Computed values

PET-OMAD-S (machine-learned potential) run on ordered Sn0.2Si0.3Ge0.5 (space group R3m) finished: volume = 24.0 Å³/atom
DFT-r2SCAN run on Ti3MoNi2 (space group P4/mmm) finished: volume = 14.2 Å³/atom
DFT (LDA) run on LiSrP (space group P-6m2), -1.2% biaxial strain in the (11-20) plane finished: volume = 20.7 Å³/atom
PET-OMat-S (machine-learned potential) run on NbO (space group Pm-3m), +1% uniaxial strain along [111] finished: volume = 12.9 Å³/atom; vs observed: unstrained NbO (Pm-3m): volume 12.44 Å³/atom (diffraction)
DFT-PBEsol run on chalcopyrite Ga0.5Al0.5N finished: volume = 10.9 Å³/atom
MACE-MPA-0 (machine-learned potential) run on CdZrN2 (space group R-3m) finished: volume = 13.3 Å³/atom
r²SCAN+rVV10 run on LaPtTe (space group P-6m2) finished: volume = 25.2 Å³/atom
DFT-r2SCAN run on TaAu3 (space group I4/mmm) finished: volume = 17.2 Å³/atom